PBEsol+SOC predicts that trigonal N2 Se1 Th2 (space group P-3m1, #164) (uniaxially strained by -2% along [1-100]) has a calculated band gap of 1.1 eV.
hybrid DFT (HSE06) predicts that trigonal Mg1 Mn3 Se3 Te1 (space group P3m1, #156) (remark: not the ground state) has a largest spin moment on one atom of 4.636 μB.
DD-r2SCANH gives LiNbO3-type ZnSnO3 (space group R3c, #161) (uniaxially strained by +1.5% along [0001]) a calculated smallest direct gap of 4.039 eV. When unstrained ZnSnO3 (R3c) is measured, the band gap is 3.4 eV.
optB88-vdW gives orthorhombic AgAlO2 (remark: doubtful: it includes the strain energy of another functional's geometry) an energy of formation of -2.2 eV/atom.
hybrid DFT (HSE06) gives cubic Al1 Nb1 O4 (space group F-43m, #216) (fixed AlVO4 cell) a calculated smallest direct gap of 6.706 eV.
DFT (r2SCAN) predicts that rhombohedral Cr1 In1 O2 (space group R-3m, #166) ((11-20) plane strained biaxially by +1.5%, remaining dimensions unchanged) has a density of states within about 0.2 eV of the Fermi level of 0.039 states/eV per atom, a largest spin moment on one atom of 2.615 μB, an energy relative to the unstrained cell of 7.018 meV/atom and a mean in-plane stress, positive in tension of 5.655 GPa.
DFT (r2SCAN) gives rhombohedral Mg3 O8 V2 (space group R-3m, #166) a lattice constant a of 5.992 Å, a lattice constant c of 13.73 Å, a density of 3.534 g/cm³ and a mean distance to the nearest neighbour of 1.791 Å. Measurements on Mg3 O8 V2 (orthorhombic, Cmce) find a density of 3.473 g/cm³ (calculated crystallographic density).
DFT-PBEsol predicts that tetragonal Ag3 Sc2 (space group I4/mmm, #139) has a bulk modulus of 98 GPa.
DFT-PBEsol predicts that cubic As1 Cu6 N1 (space group Fm-3m, #225) has a volume of 18 Å³/atom.
DFT (r2SCAN) gives monoclinic Ag1 Al1 O8 Te2 (space group C2/m, #12) an energy of formation of -1.2 eV/atom.
DFT (r2SCAN) gives monoclinic Ge1 Si3 (space group P2/m, #10) (-0.5% biaxial strain parallel to (010)) an energy relative to the unstrained cell of 0.702 meV/atom and a mean in-plane stress, positive in tension of -1.090 GPa.
DFT (r2SCAN) gives rhombohedral B1 Br2 K1 Mg2 O3 (space group R32, #155) a mean electron mass of 0.45 m_e.
DFT (LDA) gives trigonal Ni3 Si3 Ti2 Zr1 (space group P3m1, #156) (+3% biaxial strain parallel to (0001)) a volume of 15 Å³/atom.
SevenNet-0 (machine-learned potential) gives monoclinic As1 Cd1 Sb1 Sn1 (space group Cc, #9) (remark: without LO-TO splitting) a top optical phonon of 191 cm-1.
DFT-PBEsol gives monoclinic C3 In1 N1 Sn3 (space group Pm, #6) a bulk modulus of 135 GPa.
SevenNet-l3i5 (machine-learned potential) gives Mg2Hg3Te5 (space group I-4m2) a bulk modulus of 34 GPa.
DFT-PBEsol predicts that trigonal Ca1 Mg2 Sb2 (space group P-3m1, #164) has an elastic constant C33 of 69.21 GPa, an elastic constant C44 of 29.70 GPa, a Poisson's ratio (Hill average) of 0.235, a longitudinal speed of sound in a polycrystal of 4.475 km/s, a transverse speed of sound in a polycrystal of 2.633 km/s and an elastic Debye temperature of 286.6 K. When it is measured, the longitudinal speed of sound is 4.33 km/s (polycrystal) and the transverse speed of sound is 2.716 km/s (polycrystal).
DFT (r2SCAN) predicts that monoclinic Cr5 Ti1 (space group C2/m, #12) (-1.6% biaxial strain parallel to (010)) has a longest distance from Ti to its first shell of neighbours of 2.851 Å and a strain normal to the (010) plane of 1.732 %.
hybrid DFT (HSE06) predicts that Y2ScMg (space group P4mm) has an energy of formation of 0.0 eV/atom.
TASK gives Al4SiC4 (space group P63mc) (-1.5% biaxial strain in the (0001) plane) a calculated smallest direct gap of 2.486 eV. Experiment gives unstrained Al4SiC4 (hexagonal wurtzite-type Al4SiC4, P63mc) a smallest direct gap of 3.2 eV (phase modulated spectroscopic ellipsometry).
HISS predicts that tetragonal S2 Ti1 (space group P4_2/mnm, #136) (at a pressure of 6 GPa) (remark: doubtful) has a calculated smallest direct gap of 0.534 eV.
HSE12 gives monoclinic Ge1 Se6 Sn2 (space group C2/m, #12) a calculated smallest direct gap of 1.214 eV.
HSE03 predicts that CrRh2Sn (space group I4/mmm) (-2% uniaxial strain along [110]) has a volume of 15 Å³/atom.
DFT (r2SCAN) gives orthorhombic Fe1 Nb1 O4 (space group Cmmm, #65) (remark: not the ground state; without LO-TO splitting) a top optical phonon of 788 cm-1. When Fe1 Nb1 O4 (monoclinic, P2/c) is measured, the highest zone-centre phonon is 818 cm⁻¹ (Ag, highest Raman-active mode, Raman spectroscopy).
hybrid DFT (HSE06) predicts that rhombohedral As1 Ga3 In1 Sb3 (space group R3m, #160) has an energy of formation of -0.2 eV/atom.
MGGAC predicts that LuH2Se2Cl (space group P21/m) has a mean electron mass of 0.72 m_e.
DFT-PBEsol predicts that rhombohedral Hf1 In2 Mg1 O6 (space group R3, #146) has a lowest optical phonon at the zone centre (negative if imaginary) of 119.2 cm⁻¹, a mean electronic relative permittivity of 4.504, a long-wavelength refractive index (mean over directions) of 2.122 and a birefringence (extraordinary less ordinary index) of -0.068.
DFT-PBEsol predicts that tetragonal Al1 As5 Ga2 Tl2 (space group I-4m2, #119) has an energy of formation of -0.1 eV/atom.
HSE06+D3(BJ) predicts that hexagonal Pb1 S2 (space group P6_3mc, #186) has a calculated band gap of 0.8 eV.
SevenNet-0 (machine-learned potential) predicts that NbRh3In2 (space group P4/mmm) (remark: doubtful: it relaxed to a cell whose proportions differ from the given one's by over 8%) has a volume of 17 Å³/atom.
DFT-PBEsol gives tetragonal Bi1 P1 Y2 (space group P4/nmm, #129) a lowest optical phonon at the zone centre (negative if imaginary) of -26.80 cm⁻¹.
DFT-PBEsol gives tetragonal Cd4 S3 Se1 (space group I4/mmm, #139) a density of states within about 0.2 eV of the Fermi level of 0.194 states/eV per atom.